Computed values

- H6 K1 La1 Ru1 (space group F-43m): r²SCAN V/N 12 A^3/atom
- N5 W3 (space group C2): r²SCAN V/N 14 A^3/atom
- Ba1 Cs2 I4 (space group I-42d): r²SCAN V/N 49 A^3/atom
- ZnCO3·5H2O (space group P-1): r2SCAN+rVV10 V/N 7 A^3/atom
- Pd8InBi2 (space group Immm): r²SCAN V/N 18 A^3/atom
- layered LiCrO2 (space group R-3m): r2SCAN+U V/N 9 A^3/atom [experiment: volume 8.76 Å³/atom (diffraction)]
- F9 Ge2 Ti1 (space group P-1): r²SCAN V/N 17 A^3/atom
- N1 O4 Ru1 W1 (space group P-421m): r2SCAN+rVV10 V/N 11 A^3/atom
- Cr5 Ta2 Ti1 V1 (space group R-3m): r²SCAN V/N 14 A^3/atom
- Cu1 Ga1 Mn2 (space group P4/mmm): r²SCAN V/N 14 A^3/atom
- P1 V2 (space group Pnnm): r²SCAN V/N 13 A^3/atom
- Fe11 O16 (space group Cm): r2SCAN+U V/N 11 A^3/atom
- V2Cr4Ga3N3 (space group I4mm): r²SCAN V/N 12 A^3/atom
- Cr1 Sn4 Ti2 (space group P-1): r²SCAN V/N 21 A^3/atom
- Fe1 Ge4 Ni3 (space group Pm): GGA-PBEsol V/N 13 A^3/atom
- MgTaO3 (space group P-3c1): r²SCAN V/N 11 A^3/atom